Calculated properties

* HfWO5 (Pmma), at 2.5 GPa: PET-MAD-S 1.6 (machine-learned potential) (remark: without LO-TO splitting) top zone-centre optical mode 993 cm^-1
* tetragonal Ni2Si (I4/mmm, #139): PBEsol (remark: without LO-TO splitting) top zone-centre optical mode 416 cm^-1
* wurtzite InN (P63mc), -1.2% biaxial strain in the (11-20) plane: GFN1-xTB (tight binding) (remark: without LO-TO splitting) top zone-centre optical mode 438 cm^-1; vs lab value: InN (F-43m): highest zone-centre phonon 457 cm⁻¹ (film, Raman scattering)
* Na3H6TaO7 (R3): MACE-MPA-0 (machine-learned potential) (remark: without LO-TO splitting) top zone-centre optical mode 3177 cm^-1